DFT results

Experiment gives MoO2 (P21/c) a formation enthalpy of -140 kcal/mol. We ran DFT-PBE on MoO2 in I41md and found that its formation energy is -1.94 eV per atom.
Experiment gives CoGe (FeSi type (B20), P213) at ambient pressure a = 4.637 Å. Experiment gives CoGe (Ni3Sn4 type, C2/m) at ambient pressure a density of 8.24 g/cm³ (pycnometric). When B20 CoGe (external pressure of 10 GPa) is calculated with DFT-PBE, the cell parameter a is 4.547 angstrom, the volumetric mass density is 9.293 g/cm^3, the mean nearest-neighbour distance is 2.359 angstrom, the minimum first-shell distance around Ge is 2.359 angstrom, the maximum first-shell Ge–neighbour separation r_max is 2.819 angstrom and the relative volume change is -5.299 %.
When VMoCrNi9 in R3m is calculated with DFT-PBE, the formation energy is -0.08 eV per atom.
When hexagonal In2GaAlS6 in #187 is calculated with DFT-PBEsol, the volumetric mass density is 4.171 g/cm^3, the mean nearest-neighbour distance is 2.429 angstrom, the cell parameter a is 3.948 angstrom, the c-axis lattice parameter is 15.30 angstrom and the mean first-shell distance ⟨R⟩ for the S site is 2.465 angstrom.
When orthorhombic Mn5NiSnGe in #38 (-1.5% [001] uniaxial strain, lateral dimensions fixed) is calculated with DFT-PBE, the mean nearest-neighbour distance is 2.502 angstrom, the minimum first-shell distance around Ni is 2.501 angstrom and the maximum first-shell Ni–neighbour separation r_max is 2.766 angstrom.
We ran DFT-r2SCAN on a sheet of GaSbSeTe2 and found that its workfunction is 4.98 eV.
Experiment gives GaAl2N3 (alloy, P63mc) a band gap of 4.87 eV (film, optical transmittance and reflectance). We ran LAK on trigonal GaAl2N3 in #156 and found that its computed smallest direct gap is 3.822 eV.
We ran rSCAN on cubic NbV in #221 (in the NbW lattice) (remark: doubtful) and found that its net spin moment is 0.66 μB/atom.
We ran DFT-HSE06 on monoclinic ScInO3 in #8 and found that its computed smallest direct gap is 3.865 eV.
When tetragonal SrTlV2F11 in #87 is calculated with PBE+U, the largest on-site spin moment is 1.050 μ_B.
We ran DFT-PBEsol on hexagonal InSe in #186 and found that its DOS within ~0.2 eV of EF is 0.400 states/eV per atom and its ΔE relative to I4/mcm is 136.4 meV per atom.
When CrTiN2 in P4/mmm (on the lattice of CrZrN2) is calculated with PET-OMat-S (machine-learned potential), the Hill-averaged shear modulus GH is 72.69 GPa, the VRH Young's modulus is 183.8 GPa, the elastic stiffness constant C11 is 233.2 GPa, the elastic stiffness constant C12 is 33.06 GPa, the elastic stiffness constant C13 is 106.7 GPa and the elastic stiffness constant C33 is 225.6 GPa.
We ran HSE06@PBE on tetragonal Si5C4Ge in #82 ((001) plane strained biaxially by -0.5%) and found that its computed smallest direct gap is 1.738 eV.
We ran r²SCAN+D4 on CuPt-ordered GaAlAs2 and found that its volume is 22.6 Å3/atom.
We ran DFT-PBEsol on tetragonal CuIn3 in #139 and found that its volume is 20.8 Å3/atom.
We ran DFT-PBE on SrHfNi2Sb2 in R3m and found that its DOS within ~0.2 eV of EF is 0.255 states/eV per atom.
We ran vdW-DF-cx on RbCuMnN2 in P-4m2 and found that its volume is 16.0 Å3/atom.
When hexagonal ScAgO3 in #185 (external pressure of 2 GPa) is calculated with DFT (LDA), the volume is 11.8 Å3/atom.
When hexagonal WSSe in #187 (-3% biaxial strain in (0001), no Poisson relaxation) is calculated with PBE+D3(BJ), the static k value is 13.1.
When cubic perovskite CsCdF3 in Pm-3m is calculated with LDA (VWN), the computed smallest direct gap is 4.266 eV.
As measured, unstrained Si3N4 (P63/m) has a volume of 10.42 Å³/atom (diffraction). We ran GFN1-xTB (tight binding) on beta-Si3N4 in P63/m (+2.4% biaxial strain in the (0001) plane) and found that its volume is 11.7 Å3/atom.
When orthorhombic B3N2P in #44 is calculated with PET-MAD-S 1.6 (machine-learned potential), the wavenumber of the lowest-lying optical phonon at the Brillouin zone centre (negative if imaginary) is 401.5 1/cm.
We ran WC on tetragonal Ru2Ni in #129 ((100) plane strained biaxially by +2%) and found that its DOS within ~0.2 eV of EF is 1.337 states/eV per atom.
When trigonal LiMg2 in #164 is calculated with PET-OMat-S (machine-learned potential), the elastic stiffness constant C44 is 13.95 GPa.